DFT results

Calculations on cubic yttrium lead carbide Y3PbC (Pm-3m, cubic) with PET-MAD-S 1.6 (machine-learned potential) yield a G_H of 58.17 GPa, an E_VRH of 140.7 GPa, an elastic stiffness constant C11 of 164.3 GPa, an elastic stiffness constant C12 of 39.04 GPa, an elastic stiffness constant C44 of 55.36 GPa and a Poisson's ratio ν_H in the Hill approximation of 0.210.
Calculations on orthorhombic rubidium sodium bismuth arsenide Rb8Na4BiAs3 (Imm2, orthorhombic) with MACE-MPA-0 (machine-learned potential) yield a G_H of 6.35 GPa, an E_VRH of 15.64 GPa, a maximum zone-centre vibrational frequency of the computational cell of 147.2 cm-1, a ΔE_mix vs. P63/mmc Rb2NaBi and P63/mmc Rb2NaAs of 8.308 meV per atom, a Poisson's ratio ν_H in the Hill approximation of 0.233 and an aggregate compressional wave velocity V_P of 2.402 km s⁻¹.
With EAM (force field), we obtain for rhombohedral TaMo6 intermetallic (R-3m, rhombohedral) a G_H of 115.7 GPa, an E_VRH of 301.9 GPa, an elastic stiffness constant C11 of 410.5 GPa, an elastic stiffness constant C12 of 181.1 GPa, an elastic stiffness constant C13 of 184.3 GPa and an elastic stiffness constant C33 of 404.9 GPa.
Calculations on Cd4S3Se (Pmmm) with SOGGA11 yield a G_H of 36.97 GPa, an E_VRH of 95.91 GPa, a Poisson's ratio ν_H in the Hill approximation of 0.297, an aggregate compressional wave velocity V_P of 4.554 km s⁻¹, a S-wave velocity of the polycrystalline material of 2.446 km s⁻¹ and a Debye temperature derived from elastic moduli of 294.8 K.
With PET-MAD-S 1.6 (machine-learned potential), we obtain for orthorhombic Rh5In6 intermetallic (Immm, orthorhombic) a G_H of 53.34 GPa, an E_VRH of 139.9 GPa and a Poisson's ratio ν_H in the Hill approximation of 0.311.
With HSE06, we obtain for monoclinic Ge2 Mg2 P1 Sb3 (C2, monoclinic) a G_H of 24.09 GPa, an E_VRH of 62.34 GPa, a Poisson's ratio ν_H in the Hill approximation of 0.294, an aggregate compressional wave velocity V_P of 4.391 km s⁻¹, a S-wave velocity of the polycrystalline material of 2.371 km s⁻¹ and a Debye temperature derived from elastic moduli of 257.7 K.
Calculations on tetragonal FeRh2Co intermetallic (I-4m2, tetragonal) with MACE-MPA-0 (machine-learned potential) yield a G_H of 99.74 GPa, an E_VRH of 258.2 GPa, an elastic stiffness constant C11 of 293.4 GPa, an elastic stiffness constant C12 of 188.5 GPa, an elastic stiffness constant C13 of 154.2 GPa and an elastic stiffness constant C33 of 306.6 GPa.
With MACE-MPA-0 (machine-learned potential), we obtain for tetragonal Ni5Ga4Al intermetallic (P4/mmm, tetragonal) a G_H of 41.92 GPa, an E_VRH of 115.5 GPa, an elastic stiffness constant C11 of 176.8 GPa, an elastic stiffness constant C12 of 150.1 GPa, an elastic stiffness constant C13 of 147.1 GPa and an elastic stiffness constant C33 of 178.3 GPa.
With PET-OMAD-S (machine-learned potential), we obtain for rhombohedral scandium zirconium nitride ScZrN2 (R-3m, rhombohedral) a G_H of 162.3 GPa, an E_VRH of 391.8 GPa, an elastic stiffness constant C11 of 435.1 GPa, an elastic stiffness constant C12 of 108.5 GPa, an elastic stiffness constant C13 of 128.7 GPa and an elastic stiffness constant C33 of 404.6 GPa.
Calculations on CaHfN2 (R-3m) with r2SCAN yield a G_H of 142.8 GPa, an E_VRH of 340.6 GPa, an elastic stiffness constant C11 of 403.5 GPa, an elastic stiffness constant C12 of 90.63 GPa, an elastic stiffness constant C13 of 75.41 GPa and an elastic stiffness constant C33 of 374.9 GPa.
With EAM (force field), we obtain for MoWPt6Cu4 (I4/mmm) a G_H of 48.66 GPa, an E_VRH of 134.7 GPa, a maximum zone-centre vibrational frequency of the computational cell of 222.0 cm-1, a ΔE_mix vs. P4/mmm MoPt3Cu2 and P4/mmm WPt3Cu2 of 0.701 meV per atom, a Poisson's ratio ν_H in the Hill approximation of 0.385 and an aggregate compressional wave velocity V_P of 3.919 km s⁻¹.
Calculations on Ag2HgO4 (I41/a) with MACE-MPA-0 (machine-learned potential) yield a G_H of 27.03 GPa, an E_VRH of 72.85 GPa, an elastic stiffness constant C11 of 136.6 GPa, an elastic stiffness constant C12 of 63.90 GPa, an elastic stiffness constant C13 of 59.82 GPa and an elastic stiffness constant C33 of 92.36 GPa.
With PET-OMat-S (machine-learned potential), we obtain for orthorhombic Eu1 Ge1 Mg2 Si1 (Cmcm, orthorhombic) a G_H of 29.38 GPa, an E_VRH of 74.02 GPa, a maximum zone-centre vibrational frequency of the computational cell of 328.7 cm-1, a ΔE_mix vs. I4/mmm EuMg2Ge2 and I4/mmm EuMg2Si2 of 2.083 meV per atom, a Poisson's ratio ν_H in the Hill approximation of 0.260 and an aggregate compressional wave velocity V_P of 4.485 km s⁻¹.
Calculations on monoclinic Ge1 Ni2 Si3 Ti1 V1 (C2/m, monoclinic) with MACE-MPA-0 (machine-learned potential) (remark: doubtful: it relaxed to a cell whose proportions differ from the given one's by over 8%) yield a G_H of 55.53 GPa, an E_VRH of 150.1 GPa, a maximum zone-centre vibrational frequency of the computational cell of 376.2 cm-1, a ΔE_mix vs. I4/mmm TiVNi2Si4 and I4/mmm TiVNi2Ge4 of 19.87 meV per atom, a Poisson's ratio ν_H in the Hill approximation of 0.352 and an aggregate compressional wave velocity V_P of 6.281 km s⁻¹.
With MACE-MPA-0 (machine-learned potential), we obtain for MgSc2O (R3m) a G_H of 34.37 GPa, an E_VRH of 90.36 GPa, an elastic stiffness constant C11 of 167.4 GPa, an elastic stiffness constant C12 of 73.61 GPa, an elastic stiffness constant C13 of 32.80 GPa and an elastic stiffness constant C33 of 132.2 GPa.
Calculations on rhombohedral AgCu3Al3 intermetallic (R3m, rhombohedral) with PET-MAD-S 1.6 (machine-learned potential) yield a G_H of 45.89 GPa, an E_VRH of 120.0 GPa, an elastic stiffness constant C11 of 167.7 GPa, an elastic stiffness constant C12 of 76.02 GPa, an elastic stiffness constant C13 of 69.06 GPa and an elastic stiffness constant C33 of 173.8 GPa.
With SevenNet-l3i5 (machine-learned potential), we obtain for Zn2Hg2S3Se (Pm) a G_H of 18.07 GPa, an E_VRH of 48.75 GPa, a maximum zone-centre vibrational frequency of the computational cell of 285.1 cm-1, a Poisson's ratio ν_H in the Hill approximation of 0.349, an aggregate compressional wave velocity V_P of 3.583 km s⁻¹ and a S-wave velocity of the polycrystalline material of 1.726 km s⁻¹.
With PET-OMat-S (machine-learned potential), we obtain for monoclinic Pb3 Se2 Sn1 Te2 (Cm, monoclinic) a G_H of 13.97 GPa, an E_VRH of 36.88 GPa, a Poisson's ratio ν_H in the Hill approximation of 0.321, an aggregate compressional wave velocity V_P of 2.668 km s⁻¹, a S-wave velocity of the polycrystalline material of 1.371 km s⁻¹ and a Debye temperature derived from elastic moduli of 143.7 K.
Calculations on rhombohedral As1 Ba3 Ca3 P5 (R3, rhombohedral) with PBEsol yield a G_H of 26.91 GPa, an E_VRH of 67.76 GPa, a maximum zone-centre vibrational frequency of the computational cell of 390.1 cm-1, a ΔE_mix vs. P-6m2 BaCaAs2 and P-6m2 BaCaP2 of 3.537 meV per atom, a Poisson's ratio ν_H in the Hill approximation of 0.259 and an aggregate compressional wave velocity V_P of 4.718 km s⁻¹.
Calculations on rutile magnesium fluoride with r2SCAN yield a G_H of 54.84 GPa, an E_VRH of 140.1 GPa, an elastic stiffness constant C11 of 143.3 GPa, an elastic stiffness constant C12 of 95.87 GPa, an elastic stiffness constant C13 of 65.24 GPa and an elastic stiffness constant C33 of 208.3 GPa. When it is measured, the shear modulus is 54.7 GPa (298 K, ultrasonic pulse superposition), the Young's modulus is 138 GPa (298 K), the C11 is 138 GPa (single crystal), the C12 is 90 GPa (298 K, ultrasonic pulse superposition), the C13 is 62 GPa (single crystal) and the C33 is 199 GPa (tetragonal, single crystal, 298 K).
With HSE06, we obtain for trigonal strontium zinc oxide (SrZnO2) (P3121, trigonal) a G_H of 34.31 GPa, an E_VRH of 92.40 GPa, an elastic stiffness constant C11 of 153.7 GPa, an elastic stiffness constant C12 of 90.94 GPa, an elastic stiffness constant C13 of 70.63 GPa and an elastic stiffness constant C33 of 136.3 GPa.
With PBEsol, we obtain for Rb3Tl3Cl2Br4 (Cm) a G_H of 7.40 GPa, an E_VRH of 19.51 GPa, a maximum zone-centre vibrational frequency of the computational cell of 141.0 cm-1, a ΔE_mix vs. P-3m1 Tl3ClBr2 and P-3m1 Rb3ClBr2 of -2.253 meV per atom, a Poisson's ratio ν_H in the Hill approximation of 0.319 and an aggregate compressional wave velocity V_P of 2.395 km s⁻¹.
With PET-MAD-S 1.6 (machine-learned potential), we obtain for monoclinic scandium platinum selenide Sc6PtSe5 (C2/m, monoclinic) a G_H of 38.03 GPa, an E_VRH of 94.05 GPa, a Poisson's ratio ν_H in the Hill approximation of 0.237, an aggregate compressional wave velocity V_P of 4.419 km s⁻¹, a S-wave velocity of the polycrystalline material of 2.596 km s⁻¹ and a Debye temperature derived from elastic moduli of 310.1 K.
With PBEsol, we obtain for cubic magnesium silicide (Mg2Si) (Fm-3m, cubic) a G_H of 46.91 GPa, an E_VRH of 110.3 GPa, an elastic stiffness constant C11 of 119.7 GPa, an elastic stiffness constant C12 of 25.23 GPa, an elastic stiffness constant C44 of 46.69 GPa and a Poisson's ratio ν_H in the Hill approximation of 0.176. As measured, Mg2Si (Fm-3m) has a shear modulus of 47.6 GPa (Voigt average from measured stiffnesses), a Young's modulus of 117 GPa, a C11 of 121 GPa (single crystal, 298 K, adiabatic), a C12 of 22 GPa, a C44 of 46.4 GPa and a Poisson's ratio of 0.18.